{"formula": "MgAlO(PO4)", "sg": "P21/c", "xc": "r2SCAN", "mean atomic volume [Å³ per atom]": 12.4}
{"formula": "La3O3S", "sg": "R-3", "xc": "r2SCAN", "mean atomic volume [Å³ per atom]": 21.1}
{"formula": "Tl2CrO4", "sg": "C2/m", "xc": "r2SCAN", "mean atomic volume [Å³ per atom]": 17.8, "lab value": "volume 17.84 Å³/atom (292 K, diffraction)"}
{"formula": "hexagonal Mn3Ga", "xc": "r2SCAN", "mean atomic volume [Å³ per atom]": 14.5}
{"formula": "tavorite-type LiV(PO4)F", "xc": "r2SCAN+U", "mean atomic volume [Å³ per atom]": 10.9}
{"formula": "Ca3Bi2O7", "sg": "Cmc21", "xc": "r2SCAN", "mean atomic volume [Å³ per atom]": 14.8}
{"formula": "Li2TiSiO5", "sg": "P4/nmm", "xc": "r2SCAN", "mean atomic volume [Å³ per atom]": 10.1}
{"formula": "PtGaCrO6", "sg": "P42nm", "xc": "r2SCAN", "mean atomic volume [Å³ per atom]": 10.0}
{"formula": "Ta5As4", "sg": "I4/m", "xc": "r2SCAN", "mean atomic volume [Å³ per atom]": 18.5, "lab value": "volume 18.29 Å³/atom (diffraction)"}
{"formula": "MgGa5O8", "sg": "F-43m", "xc": "r2SCAN", "mean atomic volume [Å³ per atom]": 10.6}
{"formula": "SrAlGeH", "sg": "P3m1", "xc": "r2SCAN", "mean atomic volume [Å³ per atom]": 19.4}
{"formula": "In2GaF5", "sg": "C2/c", "xc": "r2SCAN+rVV10", "mean atomic volume [Å³ per atom]": 16.6}
{"formula": "Ag2MgO4", "sg": "I41/a", "xc": "r2SCAN", "mean atomic volume [Å³ per atom]": 11.4}
{"formula": "Nb2AlC MAX phase", "sg": "P63/mmc", "xc": "r2SCAN", "mean atomic volume [Å³ per atom]": 14.6}
{"formula": "CaAl2Si2-type BaCd2As2", "xc": "r2SCAN+rVV10", "mean atomic volume [Å³ per atom]": 27.2}
{"formula": "CuMnCrS4", "sg": "Imma", "xc": "r2SCAN", "mean atomic volume [Å³ per atom]": 17.0}